DFT results

Formula; Space group; Case; observed; Method; Remark; Volume [Å³ per atom]
triclinic Cu₂ZnGeTeSe₃; P1, no. 1; -; -; hybrid DFT (HSE06); -; 23.4
monoclinic LaCN₂I; P2₁/m, no. 11; -; -; PET-OMAD-S (machine-learned potential); -; 18.3
AlB2-type ScB₂; -; +1.5% uniaxial strain along [0001]; unstrained ScB2 (P6/mmm): volume = 10.08 Å³/atom (diffraction); rVV10; -; 10.2
rhombohedral InPbTe; R3̄m, no. 166; -; -; DFT (LDA); -; 35.5
orthorhombic CrFePt₂Pd₂Cu₂; C222, no. 21; -; -; DFT-PBEsol; not the ground state; 13.3
trigonal In₂GaAlP₄; P3m1, no. 156; at 2 GPa; -; DFT-PBEsol; -; 22.2
trigonal In₃NAs₂; P3m1, no. 156; -2% biaxial strain in the (10-10) plane; -; DFT-PBEsol; -; 23.2
tetragonal LiSr₂AsO; P4/mmm, no. 123; -; -; SG4; -; 20.7
Nb2Os; P-3m1; -; -; SCAN+rVV10; -; 16.2
tetragonal Li₂InAlSe₄; I4̄, no. 82; -; -; DFT (r2SCAN); -; 24.7
tetragonal Li₂MgGeS₄; I4̄, no. 82; -; -; r²SCAN+SOC; -; 20.9
monoclinic NiPt₅Cu₄Ga₂; C2/m, no. 12; -; -; DFT-PBEsol; -; 13.2